WC predicts that NbMoCN (R3m) (-3% (0001) biaxial strain) has a mean atomic volume of 10.4 Å³ per atom.

DFT (PBEsol) gives SnSi7 (R3m) a mean atomic volume of 21.6 Å³ per atom.

r2SCAN meta-GGA gives CsCl-type ruthenium aluminide a mean atomic volume of 13.3 Å³ per atom. Experiment gives RuAl (Pm-3m) a volume of 13.39 Å³/atom (diffraction).

DFT (PBEsol) gives LuYZrTa (Pmm2) (4 GPa) a mean atomic volume of 22.5 Å³ per atom.